Simulation summary

compound  space group  system  method  remark  result  expt.
Na2Au  I4/mcm  (100) surface, film 14.8 angstroms in thickness  DFT-PBE  doubtful  electronic density of states near the Fermi level (within about 0.2 eV) 0.324 states/eV per atom  -
Sc4Au4SnGe3  P-43m  -  AM05  doubtful: it includes the strain energy of another functional's geometry  formation energy per atom -0.7 eV per atom  -
Ti2GeO6  C2  -  PBE+U  doubtful: it includes the strain energy of another functional's geometry  ΔE_mix vs. P3221 GeO2 and P3221 TiO2 -2.880 meV/atom  -
WMoSe4  -  P substituting for Se (next to 2 Mo and 1 W) in a sheet, 1 in 24  DFT-PBEsol  -  calculated largest gap near EF 1.518 eV; calculated highest occupied to lowest unoccupied eigenvalue gap 0.000 eV  -
InGaPAs  R3m  (11-20) surface, 8.3 Å film  HSE06@PBE  -  calculated Eg^dir 1.787 eV  -
211 MAX phase Nb2AlC  -  substitutional Ga on the Al site, 1 of 8 replaced  MACE-MPA-0 (machine-learned potential)  -  substitution energy 0.1 eV  -
hexagonal graphite (C)  -  2D sheet, 2-layer  DFT (LDA)  -  E_vac − EF 4.6 eV  C (graphene, P63/mmc): work function 4.34 eV (monolayer, film)
Pb4TeSe3  R3m  -  DFT (LDA)  -  bulk elastic modulus 46 GPa  -
TaNb2CN2  C2  +2.4% biaxial strain in the (100) plane, indexed on the ordered cell  revTPSS  -  electronic density of states near the Fermi level (within about 0.4 eV) 0.415 states/eV per atom  -
LaCuSbO  P4/nmm  -  DFT-PBE  -  electronic density of states near the Fermi level (within about 0.4 eV) 0.331 states/eV per atom  -
Sb2Se3  Pnma  -  r2SCAN+rVV10  -  calculated Eg^dir 1.019 eV  smallest direct gap 1.17 eV (orthorhombic, 298 K)
Ni3Pt5GeSi3  Pm  -  DFT-PBE  -  formation energy per atom -0.5 eV per atom  -
Ga2Al3Sb4As  R3m  (11-20) surface, film 4.3 angstroms in thickness  DFT-PBE  -  surface formation energy 0.4 J/m²  -
strontianite (SrCO3)  Pnma  (001) surface, 12.7 Å film  DFT-PBE  -  avg. NN distance rNN 1.549 Å; slab thickness between the outermost nuclei 11.32 Å; shortest interatomic distance 1.286 Å  -
Hf2Zr2N3  R3m  -  DFT-PBE  -  a-axis length 3.219 Å; unit cell dimension c 31.91 Å; density 10.11 g/cm^3; avg. NN distance rNN 2.267 Å; shortest interatomic distance 2.233 Å  -
WMo3SeSTe6  Pm  -  DFT (LDA)  -  hole effective mass (harmonic mean over directions) 1.592 mₑ  -
SiSn  I-4m2  -  DFT-r2SCAN  -  a-axis length 4.218 Å; unit cell dimension c 18.16 Å  -
TaW2SnSe3S5  P3m1  neutral Se vacancy defect (next to 3 Ta), 48-atom cell, μi = μi(pure element)  DFT-r2SCAN  doubtful: it includes the strain energy of another functional's geometry  defect formation energy 2.1 eV  -
InSe  -  Cd substituting for In in a sheet, 1 in 16  vdW-DF-cx  -  E_vac − EF 5.5 eV  -
rutile TiO2  -  (100) surface, film 9.2 angstroms in thickness  DFT-PBE  -  calculated bandgap energy 2.5 eV  bulk TiO2 (rutile, P42/mnm): band gap 3.05 eV (approximate)
MnFe2  P-3m1  (0001) surface, film 7.1 angstroms in thickness  MEAM (force field)  -  surface formation energy 2.1 J/m²  -
In3GaN4  P3m1  substitutional C on the N site (site 2 of 4), 25% C substitution  DFT-HSE06  -  calculated highest occupied to lowest unoccupied eigenvalue gap 0.000 eV  -
WHfS2Te2  P-6m2  Bi substituting for Te, 1 in 8  DFT-PBE  -  electronic density of states near the Fermi level (within about 0.4 eV) 0.381 states/eV per atom  -
HfTi2N3  Immm  (001) surface, film 4.6 angstroms in thickness  RPBE  -  electronic density of states near the Fermi level (within about 0.2 eV) 0.534 states/eV per atom  -